Relaxed structures from a DFT study of Ti on C's site in Si2CN4 (Aea2)

They can include metastable forms and reference structures, such as a clean host or a free molecule. Learned potentials proposed many of the starting structures, and made any amorphous part.

A periodic cell (C23N96Si48Ti, charge +1, atomic moments summing to 0.6 μB), relaxed in r2SCAN:
168
Lattice="0 -13.9259 0 0 0 -14.5487 10.9346 -6.963 -7.2743" pbc="T T T"
N 10.262 -17.446 -21.08
Si 7.613 -18.148 -19.395
Si 10.409 -16.918 -19.437
Si 8.764 -9.867 -19.438
N 10.789 -15.266 -19.316
N 8.502 -8.204 -19.274
C 8.196 -7.038 -19.229
N 7.887 -5.872 -19.134
N 8.891 -17.226 -18.661
N 10.248 -10.302 -18.664
N 7.5 -10.73 -18.643
Si 8.728 -16.753 -17.008
Si 7.675 -11.083 -16.97
Si 10.417 -9.808 -17.017
Si 4.935 -9.728 -16.968
Si 5.958 -4.089 -16.959
N 8.398 -15.098 -16.859
N 10.818 -8.166 -16.904
C 8.21 -13.907 -16.798
N 8.019 -12.719 -16.689
C 5.39 -6.897 -16.688
N 5.564 -5.704 -16.658
N 5.202 -8.09 -16.65
N 7.474 -17.649 -16.213
N 10.23 -17.115 -16.231
N 6.171 -10.671 -16.22
N 3.434 -10.193 -16.217
N 8.907 -10.116 -16.232
N 4.739 -3.078 -16.228
Si 10.38 -16.712 -14.561
Si 4.868 -16.643 -14.556
Si 8.761 -9.719 -14.559
Si 2.235 -4.284 -14.561
Si 7.62 -18.002 -14.534
Si 0.656 -11.355 -14.537
Si 6.024 -11.011 -14.545
Si 3.269 -9.799 -14.548
N 10.723 -15.075 -14.341
N 5.04 -14.982 -14.271
Ti 1.705 -14.7 -14.297
C 10.927 -13.887 -14.323
C 5.38 -13.818 -14.309
N 0.936 -13.05 -14.335
N 5.654 -12.65 -14.289
N 2.788 -8.197 -14.322
N 8.418 -8.075 -14.342
C 2.853 -6.998 -14.339
C 8.157 -6.897 -14.319
N 2.936 -5.79 -14.299
N 7.891 -5.721 -14.24
N 0.193 -1.622 -14.244
N 6.103 -17.563 -13.797
N 8.871 -17.073 -13.788
N 7.532 -10.671 -13.798
N 4.797 -10.057 -13.798
N 10.259 -10.097 -13.79
N 0.686 -4.18 -13.799
N 3.303 -3.091 -13.848
N 2.107 -10.784 -13.747
N 2.611 -15.014 -12.264
Si 8.731 -16.73 -12.1
Si 7.664 -11.064 -12.125
Si 2.264 -11.042 -12.057
Si 10.414 -9.782 -12.103
Si 4.954 -9.657 -12.126
Si 0.551 -4.333 -12.08
Si 5.934 -4.015 -12.125
Si 3.186 -2.761 -12.149
C 8.201 -13.899 -11.884
C 2.71 -13.829 -11.912
N 7.964 -12.715 -11.884
N 5.335 -8.024 -11.91
C 0.081 -7.131 -11.876
C 5.4 -6.819 -11.912
N 5.453 -5.614 -11.861
N 8.435 -15.084 -11.829
N 10.824 -8.171 -11.792
N 2.774 -12.662 -11.663
N 0.323 -5.961 -11.661
N 7.463 -17.665 -11.375
N 10.23 -17.183 -11.362
N 4.725 -16.913 -11.399
N 6.157 -10.644 -11.382
N 8.898 -10.138 -11.361
N 3.435 -10.005 -11.358
N 2.037 -3.757 -11.366
N 0.715 -10.834 -11.347
Si 7.612 -18.134 -9.719
Si 10.424 -16.91 -9.671
Si 4.927 -16.648 -9.69
Si 0.544 -11.127 -9.656
Si 5.97 -11.035 -9.716
Si 8.758 -9.848 -9.666
Si 3.267 -9.687 -9.669
Si 2.228 -4.083 -9.673
C 0.038 -13.941 -9.499
C 5.429 -13.842 -9.47
N 5.502 -12.642 -9.501
C 8.193 -7.038 -9.466
N 7.86 -5.878 -9.544
N 10.842 -15.301 -9.352
N 5.339 -15.043 -9.387
N 2.859 -8.08 -9.366
C 2.767 -6.879 -9.412
N 2.682 -5.678 -9.394
N 0.208 -12.755 -9.328
N 8.52 -8.197 -9.342
N 6.118 -17.674 -8.963
N 7.489 -10.78 -8.951
N 8.902 -17.277 -8.946
N 2.06 -10.695 -8.947
N 10.227 -10.398 -8.947
N 4.79 -10.042 -8.943
N 0.699 -3.769 -8.941
N 3.406 -3.056 -8.947
Si 8.773 -16.911 -7.274
Si 7.62 -11.243 -7.294
Si 2.219 -11.03 -7.268
Si 10.428 -10.103 -7.268
Si 4.966 -9.73 -7.26
Si 0.541 -4.107 -7.262
Si 5.944 -4.111 -7.278
Si 3.258 -2.724 -7.259
C 8.222 -14.078 -7.084
N 7.899 -12.911 -7.108
N 8.547 -15.242 -7.016
N 2.88 -15.034 -6.975
C 2.748 -13.836 -7.003
N 2.62 -12.639 -6.967
C 5.447 -6.925 -7.02
N 0.197 -5.737 -6.973
N 5.486 -5.721 -7.045
N 5.405 -8.13 -6.934
N 7.477 -17.77 -6.523
N 6.139 -10.772 -6.526
N 0.686 -10.691 -6.539
N 8.896 -10.355 -6.532
N 3.427 -10.042 -6.53
N 2.052 -3.714 -6.522
N 4.77 -3.098 -6.503
Si 0.544 -11.105 -4.88
Si 3.265 -9.692 -4.857
Si 2.225 -4.086 -4.855
Si 4.922 -16.673 -4.821
Si 5.981 -11.066 -4.837
N 0.269 -12.757 -4.658
C 0.067 -13.944 -4.619
C 5.454 -13.87 -4.551
N 2.865 -8.078 -4.566
C 2.8 -6.874 -4.608
N 2.747 -5.669 -4.586
N 5.328 -15.069 -4.494
N 5.572 -12.673 -4.527
N 6.117 -17.688 -4.09
N 2.047 -10.68 -4.126
N 4.779 -10.059 -4.1
N 0.686 -3.838 -4.114
N 3.368 -3.032 -4.071
N 2.769 -12.785 -2.474
Si 2.244 -11.123 -2.491
Si 0.543 -4.305 -2.466
Si 3.185 -2.804 -2.38
N 0.306 -5.966 -2.278
C 2.714 -13.941 -2.198
C 0.095 -7.152 -2.206
N 2.635 -15.122 -1.795
N 0.73 -10.949 -1.681
N 2.037 -3.881 -1.679

A periodic cell (C11N48Si24Ti), relaxed in r2SCAN with forces of up to 0.15 eV/Å left:
84
Lattice="10.9346 0 0 5.4673 -6.963 -7.2743 5.4673 6.963 -7.2743" pbc="T T T"
C 16.396 0 -14.29
Ti 10.93 -0.001 -12.986
N 19.892 -0.969 -12.069
N 12.913 0.971 -12.07
C 13.538 -0.089 -11.942
C 19.256 0.086 -11.945
N 14.044 -1.163 -11.79
N 18.734 1.152 -11.797
Si 13.161 -4.169 -9.697
Si 7.688 -4.083 -9.719
Si 10.438 -2.844 -9.707
Si 15.885 -2.838 -9.702
Si 16.908 2.836 -9.701
Si 11.42 2.851 -9.704
Si 14.176 4.087 -9.72
Si 8.694 4.172 -9.7
N 10.877 -1.204 -9.539
N 16.257 -1.198 -9.511
C 10.932 0.004 -9.517
C 16.4 0 -9.518
N 10.986 1.211 -9.509
N 16.544 1.197 -9.487
N 14.365 -3.182 -8.951
N 8.91 -3.132 -8.951
N 12.949 3.144 -8.954
N 7.493 3.185 -8.951
N 11.64 -3.81 -8.942
N 17.106 -3.783 -8.948
N 10.217 3.819 -8.944
N 15.689 3.781 -8.95
Si 5.901 -4.124 -7.255
Si 11.465 -4.148 -7.266
Si 8.715 -2.824 -7.268
Si 14.176 -2.77 -7.286
Si 7.681 2.775 -7.287
Si 13.147 2.828 -7.272
Si 10.395 4.148 -7.266
Si 15.955 4.13 -7.259
N 13.585 -1.191 -7.098
C 8.27 -0.012 -7.057
C 13.587 0.015 -7.061
N 8.255 1.192 -7.106
N 11.044 -5.763 -6.981
N 8.304 -1.215 -6.954
N 13.569 1.219 -6.973
N 10.812 5.763 -6.975
N 5.652 5.581 -6.771
N 5.269 -5.567 -6.748
N 7.49 -3.813 -6.561
N 15.724 -2.928 -6.557
N 6.135 2.942 -6.558
N 14.367 3.817 -6.56
N 12.992 -3.803 -6.525
N 10.245 -3.165 -6.533
N 11.616 3.163 -6.535
N 8.868 3.802 -6.526
Si 7.559 -4.207 -4.902
Si 4.886 -2.761 -4.852
Si 10.339 -2.82 -4.851
Si 6.037 2.76 -4.856
Si 11.52 2.82 -4.853
Si 14.301 4.208 -4.901
Si 13.083 -4.118 -4.846
Si 8.773 4.111 -4.847
N 10.558 -1.152 -4.576
C 10.935 -0.001 -4.599
N 11.312 1.151 -4.577
C 5.458 -0.002 -4.462
N 5.123 -1.157 -4.404
N 5.793 1.152 -4.429
N 6.114 -3.727 -4.101
N 11.597 -3.72 -4.097
N 8.861 -3.375 -4.109
N 3.398 -3.226 -4.094
N 7.525 3.217 -4.094
N 12.996 3.38 -4.108
N 4.811 3.724 -4.102
N 10.258 3.714 -4.096
N 8.28 -1.242 -2.317
C 2.74 0.043 -2.282
C 8.186 -0.039 -2.276
N 2.661 1.248 -2.326
N 2.836 -1.16 -2.209
N 8.074 1.162 -2.203

A periodic cell (C11N48Si24Ti), relaxed in r2SCAN with forces of up to 0.18 eV/Å left:
84
Lattice="10.9346 0 0 5.4673 -6.963 -7.2743 5.4673 6.963 -7.2743" pbc="T T T"
C 16.321 0.078 -14.289
N 13.536 -1.021 -12.277
N 19.358 -1.134 -11.994
C 13.591 0.172 -11.951
C 19.166 0.055 -11.949
N 18.973 1.246 -11.844
N 13.632 1.339 -11.677
N 15.614 -3.001 -11.385
Si 7.629 -4.122 -9.763
Si 13.11 -4.124 -9.693
Si 10.359 -2.835 -9.721
Si 15.855 -2.824 -9.664
Si 11.382 2.835 -9.672
Si 16.879 2.792 -9.713
Si 8.634 4.188 -9.657
Si 14.156 4.166 -9.615
N 10.686 -1.181 -9.53
C 10.816 0.019 -9.493
N 16.607 1.138 -9.548
C 16.437 -0.047 -9.447
N 10.94 1.22 -9.408
N 16.28 -1.235 -9.298
N 17.064 -3.86 -8.961
N 10.176 3.871 -8.951
N 11.6 -3.744 -8.935
N 8.863 -3.242 -8.934
N 14.332 -3.171 -8.94
N 7.452 3.158 -8.937
N 12.902 3.168 -8.93
N 15.638 3.656 -8.918
Si 6.095 -4.305 -7.256
Si 11.432 -4.068 -7.251
Si 14.23 -2.865 -7.253
Si 8.714 -2.776 -7.275
Si 7.635 2.755 -7.262
Si 13.022 2.76 -7.259
Si 10.313 4.218 -7.274
N 8.372 -1.132 -7.195
Si 15.853 3.96 -7.226
N 6.446 -5.925 -7.13
C 8.347 0.061 -7.114
Ti 6.98 6.314 -7.066
N 11.032 -5.696 -6.984
N 14 -1.202 -6.969
C 13.618 -0.055 -7.019
N 13.231 1.091 -7.018
N 8.36 1.265 -6.992
N 10.64 5.852 -6.985
N 5.479 5.462 -6.879
N 8.748 3.908 -6.56
N 12.943 -3.737 -6.506
N 15.691 -3.399 -6.506
N 10.229 -3.083 -6.501
N 6.078 2.823 -6.523
N 11.511 3.233 -6.528
N 14.293 3.637 -6.52
N 7.489 -3.601 -6.437
Si 4.905 -2.858 -4.874
Si 14.171 4.167 -4.9
Si 8.615 4.263 -4.874
Si 13.097 -4.097 -4.831
Si 7.661 -3.998 -4.792
Si 10.376 -2.705 -4.818
N 5.329 -1.224 -4.767
Si 5.959 2.721 -4.813
Si 11.36 2.945 -4.842
N 10.812 -1.08 -4.592
C 5.518 -0.052 -4.568
C 10.881 0.127 -4.58
N 10.96 1.331 -4.508
N 5.718 1.116 -4.314
N 6.113 -3.775 -4.061
N 11.576 -3.724 -4.092
N 3.361 -3.077 -4.074
N 7.453 3.269 -4.087
N 12.878 3.326 -4.115
N 4.712 3.71 -4.108
N 8.853 -3.013 -4.048
N 2.664 1.176 -2.593
C 2.659 0.031 -2.257
N 8.023 1.209 -2.198
C 8.186 0.015 -2.111
N 8.339 -1.176 -1.977
N 2.632 -1.147 -1.842

A periodic cell (C11N48Si24Ti), relaxed in r2SCAN with forces of up to 0.23 eV/Å left:
84
Lattice="10.9346 0 0 5.4673 -6.963 -7.2743 5.4673 6.963 -7.2743" pbc="T T T"
C 16.333 0.073 -14.256
N 19.353 -1.128 -12.005
C 19.214 0.067 -11.958
N 19.068 1.264 -11.854
N 13.756 -1.166 -11.797
C 13.62 0.033 -11.795
N 13.505 1.236 -11.711
Si 13.094 -4.147 -9.677
Si 7.693 -4.006 -9.733
Si 15.846 -2.824 -9.696
Si 10.413 -2.716 -9.7
Si 16.963 2.737 -9.698
Si 11.399 2.966 -9.67
Si 8.616 4.255 -9.661
Si 14.271 4.184 -9.638
N 10.752 -1.063 -9.476
C 16.383 -0.042 -9.471
N 16.793 1.089 -9.466
N 15.973 -1.17 -9.42
C 10.89 0.139 -9.442
N 11.025 1.339 -9.347
N 17.157 -3.631 -8.956
N 11.617 -3.693 -8.921
N 14.369 -3.296 -8.927
N 8.91 -3.101 -8.927
N 7.506 3.173 -8.917
N 12.917 3.387 -8.927
N 15.71 3.6 -8.911
N 10.18 3.994 -8.943
N 16.563 -5.861 -7.579
Si 5.975 -4.26 -7.331
Si 14.208 -2.849 -7.27
Si 13.074 2.825 -7.293
Si 11.432 -4.071 -7.25
Si 8.677 -2.819 -7.236
C 13.614 -0.021 -7.171
N 13.343 1.155 -7.235
Si 7.697 2.74 -7.25
Si 15.924 3.915 -7.192
Si 10.336 4.232 -7.232
N 13.875 -1.197 -7.075
N 8.35 1.185 -7.087
N 11.04 -5.7 -7.036
C 8.273 -0.019 -7.036
N 8.215 -1.22 -6.925
N 10.69 5.846 -6.874
N 5.504 5.44 -6.807
N 7.493 -3.852 -6.51
N 12.946 -3.739 -6.501
N 15.695 -3.268 -6.511
N 10.216 -3.113 -6.49
N 6.145 2.815 -6.491
N 11.57 3.228 -6.534
N 14.357 3.634 -6.506
N 8.821 3.828 -6.502
Si 4.9 -2.805 -4.868
Si 11.46 2.889 -4.851
Si 14.236 4.19 -4.895
Si 7.638 -4.119 -4.811
Si 13.13 -4.099 -4.831
Si 10.387 -2.776 -4.814
Si 5.98 2.745 -4.78
Si 8.679 4.179 -4.825
N 5.286 -1.169 -4.709
C 10.998 0.038 -4.601
N 11.177 1.23 -4.577
N 10.84 -1.161 -4.526
C 5.432 0.008 -4.519
N 5.577 1.182 -4.262
N 11.595 -3.791 -4.087
N 6.116 -3.728 -4.075
N 3.366 -3.057 -4.071
N 8.847 -3.075 -4.064
N 7.505 3.154 -4.073
N 12.968 3.305 -4.12
N 4.787 3.812 -4.088
N 10.211 3.805 -4.1
N 2.7 1.284 -2.349
C 2.595 0.1 -2.226
N 7.857 1.108 -2.161
C 8.398 0.048 -2.083
N 2.399 -1.118 -2.042
N 9.005 -1.036 -1.956
Ti 11.066 -0.532 -0.972

A periodic cell (C11N48Si24Ti, charge +2), relaxed in r2SCAN with forces of up to 0.15 eV/Å left:
84
Lattice="10.9346 0 0 5.4673 -6.963 -7.2743 5.4673 6.963 -7.2743" pbc="T T T"
C 16.25 0.117 -14.304
N 13.587 -1.077 -12.218
N 19.348 -1.082 -11.957
C 19.167 0.111 -11.936
N 19 1.305 -11.866
C 13.615 0.103 -11.837
N 13.608 1.27 -11.588
Si 7.628 -4.136 -9.784
Si 13.11 -4.102 -9.683
Si 10.346 -2.797 -9.697
Si 15.869 -2.833 -9.667
Si 11.385 2.844 -9.657
Si 16.882 2.784 -9.737
Si 8.647 4.184 -9.676
Si 14.151 4.197 -9.664
C 16.466 -0.057 -9.454
N 16.543 1.145 -9.508
N 10.619 -1.15 -9.437
C 10.796 0.045 -9.416
N 16.4 -1.261 -9.347
N 10.961 1.24 -9.338
N 17.046 -3.943 -8.962
N 7.466 3.138 -8.961
N 15.654 3.715 -8.956
N 10.184 3.898 -8.955
N 11.593 -3.727 -8.944
N 8.841 -3.253 -8.941
N 14.333 -3.127 -8.949
N 12.916 3.209 -8.949
Si 6.04 -4.351 -7.272
Si 11.464 -4.053 -7.264
Si 8.697 -2.857 -7.274
Si 14.24 -2.791 -7.268
Si 7.636 2.739 -7.297
Si 13.051 2.842 -7.274
Si 15.817 4.023 -7.296
Si 10.299 4.269 -7.286
N 6.475 -6.082 -7.059
N 11.199 -5.724 -6.984
N 8.235 -1.253 -7.026
N 14.091 -1.114 -6.987
C 8.144 -0.054 -7.03
C 13.71 0.038 -7.006
N 8.072 1.154 -6.981
N 13.34 1.194 -6.977
N 10.27 5.966 -7.019
Ti 7.379 6.249 -6.999
N 5.798 5.439 -6.909
N 8.743 3.869 -6.56
N 7.515 -3.861 -6.477
N 12.951 -3.651 -6.516
N 15.699 -3.421 -6.517
N 10.209 -3.143 -6.514
N 6.1 3.046 -6.522
N 11.547 3.348 -6.541
N 14.305 3.799 -6.541
Si 4.925 -2.859 -4.874
Si 11.384 2.945 -4.876
Si 8.645 4.193 -4.851
Si 14.165 4.234 -4.876
Si 7.655 -4.081 -4.759
Si 13.104 -4.046 -4.849
Si 10.368 -2.714 -4.845
N 5.42 -1.239 -4.794
Si 5.937 2.786 -4.799
C 5.517 -0.043 -4.683
C 10.88 0.117 -4.668
N 10.774 -1.087 -4.637
N 10.991 1.32 -4.645
N 5.628 1.154 -4.531
N 6.107 -3.816 -4.068
N 11.576 -3.717 -4.108
N 3.373 -3.033 -4.09
N 8.835 -3.042 -4.088
N 7.45 3.245 -4.086
N 12.894 3.325 -4.129
N 4.716 3.783 -4.099
N 10.165 3.914 -4.105
N 2.64 1.158 -2.579
C 2.652 0.011 -2.265
N 8.018 1.233 -2.178
C 8.203 0.043 -2.123
N 8.394 -1.146 -2.002
N 2.646 -1.16 -1.826

A periodic cell (C23N96Si48Ti, charge +2), relaxed in r2SCAN with forces of up to 0.11 eV/Å left:
168
Lattice="0 -13.9259 0 0 0 -14.5487 10.9346 -6.963 -7.2743" pbc="T T T"
N 10.245 -17.258 -21.084
Si 7.627 -18.025 -19.395
Si 10.408 -16.779 -19.414
Si 8.763 -9.739 -19.405
N 10.823 -15.155 -19.311
N 8.431 -8.098 -19.199
C 8.2 -6.915 -19.194
N 7.969 -5.73 -19.139
N 8.88 -17.076 -18.673
N 7.518 -10.666 -18.649
N 10.262 -10.131 -18.642
Si 8.72 -16.669 -17.003
Si 7.68 -11.019 -16.97
Si 4.926 -9.697 -16.973
Si 10.417 -9.736 -16.971
Si 5.949 -4.044 -16.972
N 8.383 -15.032 -16.782
C 8.203 -13.839 -16.766
N 8.023 -12.649 -16.695
N 5.16 -8.052 -16.681
N 10.813 -8.115 -16.734
C 5.364 -6.859 -16.713
N 5.55 -5.667 -16.684
N 7.473 -17.603 -16.244
N 10.231 -17.045 -16.246
N 6.162 -10.64 -16.225
N 3.405 -10.192 -16.235
N 8.898 -10.057 -16.207
N 4.71 -3.049 -16.234
Si 7.647 -17.985 -14.577
Si 10.395 -16.681 -14.573
Si 6.026 -11.053 -14.56
Si 4.877 -16.678 -14.539
Si 0.547 -11.203 -14.532
Si 3.24 -9.864 -14.546
Si 8.75 -9.689 -14.53
Si 2.219 -4.267 -14.51
N 0.018 -1.271 -14.526
N 10.801 -15.071 -14.286
C 5.429 -13.866 -14.313
C 10.924 -13.871 -14.301
N 5.685 -12.689 -14.329
N 2.737 -8.283 -14.271
C 2.693 -7.077 -14.268
C 8.208 -6.874 -14.314
N 8.029 -5.683 -14.32
N 5.156 -15.041 -14.243
N 8.396 -8.065 -14.238
N 2.638 -5.874 -14.208
N 6.132 -17.626 -13.823
N 8.872 -17.022 -13.818
N 2.051 -10.91 -13.801
N 7.529 -10.672 -13.795
N 4.765 -10.14 -13.809
N 10.269 -10.052 -13.766
N 0.692 -3.943 -13.763
N 3.385 -3.217 -13.799
Si 5.965 -4.102 -12.159
Si 8.727 -16.707 -12.138
Si 2.213 -11.154 -12.08
Si 7.682 -11.065 -12.129
Si 4.934 -9.757 -12.139
Si 10.444 -9.8 -12.08
Si 0.52 -4.208 -12.064
Si 3.224 -2.846 -12.121
N 2.802 -15.159 -11.871
C 8.278 -13.882 -11.854
N 8.088 -12.691 -11.876
N 5.295 -8.127 -11.884
C 0.001 -7 -11.894
C 5.452 -6.931 -11.932
N 5.621 -5.737 -11.919
N 8.489 -15.072 -11.764
C 2.695 -13.962 -11.846
N 2.583 -12.761 -11.76
N 0.116 -5.812 -11.711
N 7.485 -17.663 -11.399
N 10.232 -17.208 -11.411
N 0.679 -10.775 -11.381
N 6.166 -10.712 -11.384
N 3.418 -10.13 -11.395
N 8.895 -10.073 -11.359
N 2.046 -3.838 -11.35
N 4.756 -3.149 -11.383
Si 7.596 -18.059 -9.74
Si 10.399 -16.917 -9.748
Si 4.91 -16.676 -9.716
Si 0.515 -11.076 -9.69
Si 6.02 -11.045 -9.705
Si 8.817 -9.761 -9.68
Si 3.267 -9.739 -9.722
Si 2.204 -4.125 -9.662
N 7.855 -5.847 -9.561
N 5.289 -15.048 -9.484
C 5.515 -13.863 -9.471
N 2.913 -8.111 -9.49
C 8.352 -6.924 -9.486
C 0.009 -13.881 -9.443
N 0.143 -12.684 -9.362
N 5.758 -12.683 -9.401
N 8.97 -8.003 -9.36
C 2.746 -6.92 -9.431
N 2.587 -5.73 -9.309
N 8.916 -17.253 -8.964
N 2.041 -10.692 -8.975
N 10.312 -10.266 -8.957
N 4.782 -10.104 -8.968
N 6.136 -17.643 -8.949
N 7.52 -10.587 -8.94
N 0.684 -3.747 -8.933
N 3.409 -3.111 -8.946
Si 8.744 -16.78 -7.303
Si 2.217 -11.054 -7.31
Si 7.679 -11.079 -7.281
Si 4.952 -9.726 -7.296
Si 0.521 -4.097 -7.261
Si 5.958 -4.073 -7.264
Si 3.24 -2.751 -7.272
N 8.527 -15.108 -7.167
C 8.275 -13.922 -7.162
Si 10.47 -9.888 -7.243
N 8.041 -12.737 -7.13
C 5.454 -6.898 -7.056
N 2.83 -15.066 -6.989
C 2.722 -13.867 -7.043
N 2.609 -12.667 -7.023
N 5.332 -8.099 -7.04
N 0.112 -5.71 -6.973
N 5.587 -5.7 -7.021
N 0.682 -10.717 -6.572
N 3.43 -10.08 -6.554
N 7.484 -17.652 -6.527
N 6.171 -10.695 -6.531
N 8.928 -10.158 -6.523
N 2.042 -3.746 -6.522
N 4.757 -3.084 -6.51
Si 0.549 -11.125 -4.927
Si 3.267 -9.735 -4.885
Si 2.213 -4.153 -4.867
Si 4.886 -16.659 -4.826
Si 6.008 -11.037 -4.849
N 0.239 -12.792 -4.679
C 0.113 -13.982 -4.576
C 5.417 -13.847 -4.583
N 5.629 -12.662 -4.598
N 2.799 -8.152 -4.566
C 2.75 -6.948 -4.63
N 2.704 -5.745 -4.625
N 5.184 -15.03 -4.494
N 0.009 -1.247 -4.314
N 2.058 -10.761 -4.155
N 6.119 -17.623 -4.099
N 4.771 -10.073 -4.102
N 0.673 -3.914 -4.098
N 3.362 -3.123 -4.083
Si 2.351 -11.213 -2.543
N 2.877 -12.839 -2.45
Si 0.549 -4.355 -2.437
Si 3.154 -2.867 -2.401
C 2.69 -14.012 -2.303
C 0.139 -7.222 -2.165
N 0.199 -6.017 -2.202
N 2.374 -15.193 -2.096
N 0.094 -8.439 -2.069
N 0.705 -11.144 -1.776
N 2.047 -3.963 -1.661
Ti 0.14 -0.585 -1.525
N 0.227 -12.534 -1.026

A periodic cell (C11N48Si24Ti, charge +2), relaxed in r2SCAN with forces of up to 0.12 eV/Å left:
84
Lattice="10.9346 0 0 5.4673 -6.963 -7.2743 5.4673 6.963 -7.2743" pbc="T T T"
C 16.4 -0.002 -14.268
Ti 10.944 -0.016 -12.861
N 19.955 -0.925 -12.092
N 12.856 0.906 -12.083
C 13.504 -0.154 -11.96
C 19.308 0.137 -11.971
N 13.98 -1.235 -11.826
N 18.831 1.218 -11.838
Si 7.719 -4.093 -9.757
Si 14.16 4.084 -9.755
Si 13.155 -4.194 -9.703
Si 10.444 -2.829 -9.696
Si 15.895 -2.847 -9.727
Si 11.429 2.821 -9.685
Si 16.918 2.827 -9.728
Si 8.718 4.186 -9.705
N 10.92 -1.208 -9.513
N 16.311 -1.216 -9.517
C 10.939 -0.001 -9.466
C 16.41 -0.01 -9.533
N 16.509 1.196 -9.51
N 10.959 1.206 -9.438
N 11.632 -3.83 -8.959
N 17.111 -3.841 -8.985
N 14.372 -3.194 -8.975
N 8.903 -3.119 -8.968
N 12.973 3.116 -8.97
N 7.505 3.183 -8.976
N 10.242 3.833 -8.961
N 15.702 3.82 -8.987
Si 5.972 -4.206 -7.328
Si 11.452 -4.154 -7.28
Si 8.706 -2.837 -7.283
Si 14.193 -2.803 -7.312
Si 7.686 2.79 -7.314
Si 13.166 2.826 -7.287
Si 10.42 4.149 -7.279
Si 15.905 4.182 -7.33
N 11.086 -5.769 -6.952
N 8.233 -1.245 -6.956
N 13.912 -1.167 -7.038
C 8.11 -0.046 -7.03
C 13.764 0.033 -7.031
N 7.976 1.155 -7.044
N 13.628 1.23 -6.964
N 5.248 -5.729 -6.857
N 5.703 5.703 -6.861
N 10.777 5.765 -6.949
N 7.504 -3.899 -6.579
N 10.233 -3.162 -6.553
N 11.641 3.158 -6.553
N 14.371 3.88 -6.582
N 12.973 -3.75 -6.543
N 15.717 -3.201 -6.539
N 6.159 3.176 -6.541
N 8.9 3.741 -6.542
Si 7.578 -4.256 -4.902
Si 13.087 -4.05 -4.865
Si 4.93 -2.823 -4.854
Si 10.335 -2.811 -4.874
Si 6.01 2.801 -4.856
Si 11.539 2.8 -4.875
Si 8.786 4.034 -4.862
Si 14.297 4.238 -4.906
N 5.336 -1.208 -4.661
C 5.475 -0.012 -4.686
N 5.614 1.184 -4.656
N 10.533 -1.148 -4.591
C 10.94 -0.006 -4.614
N 11.345 1.136 -4.591
N 6.113 -3.822 -4.105
N 11.6 -3.707 -4.115
N 8.862 -3.401 -4.132
N 3.416 -3.172 -4.112
N 7.522 3.156 -4.111
N 13.011 3.39 -4.133
N 10.273 3.69 -4.113
N 4.823 3.795 -4.11
N 8.248 -1.26 -2.339
C 8.161 -0.057 -2.289
C 2.78 0.049 -2.297
N 2.708 1.254 -2.346
N 2.865 -1.152 -2.205
N 8.061 1.143 -2.195
